Sr2ZnWO6 (P21/c) was studied in r2SCAN+rVV10, where its computed band gap equals 3.38 eV.
ordered Ga0.5Al0.5P (I-42d, #122) was studied in DD-r2SCANH with spin-orbit coupling, where its excess of the least direct gap over the band gap by DD-r2SCANH equals 0.00 eV.
the Sn6Y3N11 (1 0 0) surface (P4bm, #100) (atoms: as cut) was studied in r2SCAN+rVV10, where its semilocal ionisation energy equals 4.98 eV and its semilocal electron affinity equals 3.69 eV.
Within RPA, on RPBE's structures, the Ga5CoU (0 0 1) surface (P4/mmm, #123) (sites: 1) is found to have an adsorption energy of CH3 in the RPA of 0.33 eV.
Within r2SCAN+rVV10, platinum digermanide (Pnnm, #58) is found to have a bulk modulus of 134 GPa.
In the lab, Ru2B3 (P63/mmc) shows a density of 8.32 g/cm³ (hexagonal, theoretical density). Ru2B3 (P63/mmc) was studied in r²SCAN, where its density equals 8.33 g/cm³, its energy above competing phases equals -28 meV/atom, its cohesive energy equals 6.59 eV/atom and its states at Fermi level equals 0.19 per eV per atom.
Ba15Zr4Ti12GeO48 (R3m) (no spin) was studied in HSE, where its computed band gap equals 3.74 eV.
SnLi5P3 (C2/c, #15) was studied in r²SCAN, where its bulk modulus equals 41 GPa.
Within r²SCAN, BeHfB (P63/mmc, #194) is found to have a net magnetic moment of 0.00 μB per atom.
Within HSE, strontium diarsenate (P-1, #2) is found to have a computed least direct gap of 5.42 eV.
Within r²SCAN, the (100) surface of Mg18Zn8TiO27 (R-3m) is found to have a work function of 2.22 eV.
VTi2O5 (C2/c, #15) was studied in r2SCAN+U+rVV10, where its volume equals 10.6 Å³ per atom.
Within r²SCAN, the Al4PtOs3 (1 0 3) surface (P4/mmm, #123) is found to have a work function of 4.82 eV.
Within r²SCAN, ZrHf4N6 (Cmcm, #63) is found to have an elongation of the equilibrium shape of 1.02, a flatness of the equilibrium shape of 1.127, a share of the equilibrium shape on its main form of face of 35 %, a mean surface energy of the equilibrium shape of 1.80 J/m² and a formation energy of a 5 nm particle of -1.705 eV per atom.
When ZrAl3 (tetragonal, I4/mmm) is measured, the density is 4.1 g/cm³. Within r2SCAN+rVV10, L12 zirconium trialuminide (Pm-3m, #221) is found to have a density of 4.21 g/cm³, an energy above competing phases of 23 meV/atom, a cohesive energy of 4.81 eV/atom and a states at Fermi level of 0.42 per eV per atom.
Within r2SCAN+rVV10, Rh2Pt3Se10 (P-3m1, #164) is found to have a shear modulus of 29 GPa and a Young's modulus of 75 GPa.
In experiments on CuMnO2 (C2/m), the bulk modulus is 116 GPa (monoclinic distorted delafossite, powder, synchrotron XRD in diamond anvil cell). Within r2SCAN+rVV10, CuMnO2 (C2/m) is found to have a bulk modulus of 136 GPa.
Within r2SCAN+rVV10, h-yttrium indate is found to have a density-of-states mass of the electrons of 0.40 mₑ, a density-of-states mass of the holes of 7.53 mₑ, an electrons' least distance to the next band, among the states near their edge of 0.88 eV, an electron mass in the lightest direction of 0.40 mₑ, an electron mass in the heaviest direction of 0.43 mₑ and a distance from the electrons' edge to the other spin's of 0.00 eV.
ReNb2B2 (P4/mbm, #127) was studied in r²SCAN, where its formation energy equals -0.73 eV per atom.
Within r²SCAN, Rb2MgZnF6 (Fm-3m) is found to have a hole self-trapping energy of 1.64 eV and a depth of the self-trapped hole's level of 3.57 eV.
Within r²SCAN, Cu3ZrSi2 (C2/m, #12) is found to have a net magnetic moment of 0.00 μB per atom.
Within r²SCAN, BiAg7K24F48 (P-1, #2) is found to have a computed band gap of 0.81 eV.
Within RPBE, the Al8Fe4Tb (1 0 0) surface (I4/mmm, #139) is found to have an adsorption energy of O by RPBE of -1.66 eV, an adsorption energy of N by RPBE of -1.31 eV and an adsorption energy of N less that of O by RPBE of 0.35 eV.
Within r²SCAN, He_i in silver tantalate (R-3c, #167) (remark: in a cell of 20 atoms) is found to have a binding energy of one added He atom of -1.58 eV and a volume that one added He atom takes up of 5.0 Å³.